Calculated properties

PBEsol on HSE06 bands with spin–orbit coupling gives CLiSc (F-43m) (uniaxially strained by -1% along [111]) an electron mobility at 300 K (mean over directions) of 262.4 cm²/(V s), an electron mobility at 300 K (along the stress) of 255.1 cm²/(V s), an electron mobility at 300 K (across the stress, on average) of 266.1 cm²/(V s), a hole mobility at 300 K (mean over directions) of 62.26 cm²/(V s), a hole mobility at 300 K (along the stress) of 97.26 cm²/(V s) and a hole mobility at 300 K (across the stress, on average) of 44.76 cm²/(V s).
PBEsol on HSE06 bands with spin–orbit coupling gives O2Sc2Se (P-3m1) (uniaxially strained by -3% along [0001]) an electron mobility at 300 K (mean over directions) of 59.96 cm²/(V s), an electron mobility at 300 K (along the stress) of 50.38 cm²/(V s), an electron mobility at 300 K (across the stress, on average) of 64.75 cm²/(V s), a hole mobility at 300 K (mean over directions) of 65.39 cm²/(V s), a hole mobility at 300 K (along the stress) of 14.28 cm²/(V s) and a hole mobility at 300 K (across the stress, on average) of 90.95 cm²/(V s).
PBEsol on HSE06 bands with spin–orbit coupling predicts that AgAsSr2 (Fm-3m) has an electron mobility at 300 K (mean over directions) of 442.3 cm²/(V s) and a hole mobility at 300 K (mean over directions) of 708.0 cm²/(V s).
PBEsol on HSE06 bands with spin–orbit coupling predicts that HfPtS4 (P-3m1) has an electron mobility at 300 K (mean over directions) of 27.31 cm²/(V s), an electron mobility at 300 K (in the basal plane) of 38.72 cm²/(V s) and an electron mobility at 300 K (along c) of 4.495 cm²/(V s).
PBEsol on HSE06 bands with spin–orbit coupling predicts that InAlSb2 (R3m) (-0.75% biaxial strain in the (0001) plane) has an electron mobility at 300 K (mean over directions) of 5688 cm²/(V s), an electron mobility at 300 K (in the strained plane, on average) of 5727 cm²/(V s), an electron mobility at 300 K (normal to the strained plane) of 5611 cm²/(V s), a hole mobility at 300 K (mean over directions) of 1091 cm²/(V s), a hole mobility at 300 K (in the strained plane, on average) of 1482 cm²/(V s) and a hole mobility at 300 K (normal to the strained plane) of 309.6 cm²/(V s). Measurements on unstrained Al0.5In0.5Sb (alloy, F-43m) find a hole mobility of 80 cm²/(V s) (298 K).
PBEsol on HSE06 bands with spin–orbit coupling gives CdMg2P2 (P3m1) an electron mobility at 300 K (mean over directions) of 216.7 cm²/(V s), an electron mobility at 300 K (in the basal plane) of 213.3 cm²/(V s), an electron mobility at 300 K (along c) of 223.4 cm²/(V s), a hole mobility at 300 K (mean over directions) of 95.33 cm²/(V s), a hole mobility at 300 K (in the basal plane) of 39.57 cm²/(V s) and a hole mobility at 300 K (along c) of 206.9 cm²/(V s).
PBEsol on HSE06 bands with spin–orbit coupling predicts that half-Heusler AsLiZn (F-43m) has an electron mobility at 300 K (mean over directions) of 798.2 cm²/(V s) and a hole mobility at 300 K (mean over directions) of 203.8 cm²/(V s). Experiment gives it an electron mobility of 4.8 cm²/(V s) and a hole mobility of 30 cm²/(V s) (1e+17 carriers per cm³, 295 K, Hall mobility, Hall effect).
PBEsol on HSE06 bands with spin–orbit coupling gives SrSnTe2 (R-3m) an electron mobility at 300 K (mean over directions) of 129.7 cm²/(V s), an electron mobility at 300 K (in the basal plane) of 166.5 cm²/(V s), an electron mobility at 300 K (along c) of 56.03 cm²/(V s), a hole mobility at 300 K (mean over directions) of 81.01 cm²/(V s), a hole mobility at 300 K (in the basal plane) of 86.45 cm²/(V s) and a hole mobility at 300 K (along c) of 70.13 cm²/(V s).